DFT results

Q: What does DFT (r2SCAN) give for a (01-12) slab of AuScO2 (R-3m, No. 166)?
A: The valence band maximum below the vacuum level is 5.07 eV.

Q: What does DFT (r2SCAN) give for a (001) slab of Ba2WO5 (Pnma, No. 62)?
A: The valence band maximum below the vacuum level is 3.93 eV.

Task: estimate the r2SCAN+U result for a (101) slab of Ca2TaMoO6 (P21/m, No. 11).
Answer: surface energy σ 1.51 J/m2

Q: What does DFT (r2SCAN) give for Sc2PtGe (P21/m, No. 11)?
A: The cell volume per atom is 19.1 Å^3/atom.

Task: estimate the r2SCAN+D4 result for Ac2Ge2Te (R-3m, No. 166).
Answer: heat of formation -1.19 eV per atom

Q: What does DFT-PBEsol give for a (10-17) slab of Na5Ca2 (R-3m, No. 166)?
A: The work function is 2.91 eV.

Q: What does r2SCAN, quasi-harmonic to first order give for baddeleyite-type hafnium(IV) oxide?
A: The mean linear thermal expansion coefficient at room temperature from r2SCAN is 5.7 ppm/K, the r2SCAN average linear TEC in the range 300–1000 K is 6.9 ppm/K, the mode-averaged Grüneisen parameter at room temperature calculated with the r²SCAN functional is 1.27, the r2SCAN thermal pressure coefficient at room temperature is 3.43 MPa/K, the coefficient of thermal expansion αa in the a direction at room temperature calculated with r2SCAN is 5.5 ppm/K and the linear thermal expansion coefficient along the b axis at room temperature (r2SCAN) is 1.9 ppm/K.
As measured, it has a linear thermal expansion coefficient of 6.5 10⁻⁶/K (monoclinic, 273 to 673 K).

Task: estimate the DFT (r2SCAN) result for ordered CdTe0.75Se0.25 (Pmm2, No. 25).
Answer: shear modulus G 14 GPa and Young's modulus E 39 GPa

Task: estimate the DFT (r2SCAN) result for a (10-10) slab of Hf2SnP (P63/mmc, No. 194).
Answer: surface energy σ 1.13 J/m2

Q: What does r2SCAN with the gap of G0W0 from r2SCAN, with independent particles give for SrHfO3 (Pnma) (gap: G0W0)?
A: The largest principal refractive index in the long-wavelength limit is 1.92 and the single-oscillator energy E0 is 11.4 eV.

Q: What does r2SCAN+rVV10 give for LaRhGa4 (Cmcm)?
A: The cell volume per atom is 18.8 Å^3/atom.

Task: estimate the DFT (r2SCAN) result for rhombohedral LaAlO3 (R-3c).
Answer: cell volume per atom 10.9 Å^3/atom
As measured, it has a volume of 11.05 Å³/atom (diffraction).

Q: What does r2SCANh give for Na3AgSn2O6 (C2/m, No. 12) (remark: with spin-orbit coupling)?
A: The formation energy with respect to competing phases is 41 meV atom⁻¹.

Q: What does r2SCAN, harmonic give for ordered Mg0.25Zn0.75Se (I-42m, No. 121)?
A: The largest phonon wavenumber at the r2SCAN level is 315 cm-1, the softest cell-doubling zone-boundary phonon in r2SCAN (imaginary frequencies given as negative) is 53 cm-1 and the upper bound of the lowest-frequency phonon gap divided by its lower bound (r²SCAN calculation, 1 without a gap) is 1.214.

Q: What does r2SCAN, with independent particles give for BiSc2O2 (I4/mmm, No. 139)?
A: The thin-film extinction coefficient (k) at λ = 365 nm is 1.63 and the Re(ñ) of the film at 365 nm is 2.92.

Q: What does the Bethe-Salpeter equation for an X-ray absorption spectrum (on r2SCAN's bands) give for beta-trizinc diphosphate (remark: at one of O's 8 sites)?
A: The σ_abs at the first O K-edge XAS peak (BSE) is 2.65 Mb.